Crystal; Space group; Case; Functional; K0 [GPa]; experimental value
Yb3PbB; Pm-3m, #221; -; DFT-r2SCAN; 49; -
EuLu2ZnAl2; I4/mmm, #139; -; DFT-r2SCAN; 56; -
marcasite-type RuP2; -; -; DFT-PBE; 189; -
B20 PtGa; -; -; DFT-r2SCAN; 191; -
PbO; Pnma, #62; -; r2SCAN+rVV10; 27; PbO (massicot, Pbcm): bulk modulus = 22.7 GPa (single crystal, isothermal, single-crystal XRD compression)
CuSbS2; C2/c, #15; without spin polarization; DFT-r2SCAN; 31; CuSbS2 (Pnma): bulk modulus = 49 GPa (single crystal, synchrotron single-crystal XRD in neon)
ScTiC2; R-3m, #166; -; DFT-r2SCAN; 206; -
Ca2Ni4SiP3; P4mm; -; DFT-r2SCAN; 123; -